Computed values

Ca10Si3O12(SO4)3F2 (P-6) was studied in HSE06, where its computed E_gap equals 6.4 eV.
Pr17Dy6LuO36 (P1) was studied in GW (G0W0 from r2SCAN) (remark: 4f levels left out), where its computed E_gap equals 5.8 eV.
Ga2SbP (R3m) was studied in HSE06 (remark: without spin-orbit coupling), where its computed E_gap equals 0.2 eV.
Within HSE06, Sc2CuSe (Cmcm) is found to have a computed E_gap of 0.0 eV.
Within HSE06, Na2ZnGeO4 (Pc) is found to have a computed E_gap of 4.5 eV.
Within r2SCAN, YPtZn (Pnma) is found to have a computed E_gap of 0.0 eV.
Within DD-r2SCANH with spin-orbit coupling, wurtz-stannite Ag2CdSiS4 is found to have a computed E_gap of 2.6 eV. Measurements on it find a band gap of 2.56 eV (powder, diffuse reflectance).
Within r2SCANh, Sc16Mo7TeO48 (Fmmm) is found to have a computed E_gap of 3.0 eV.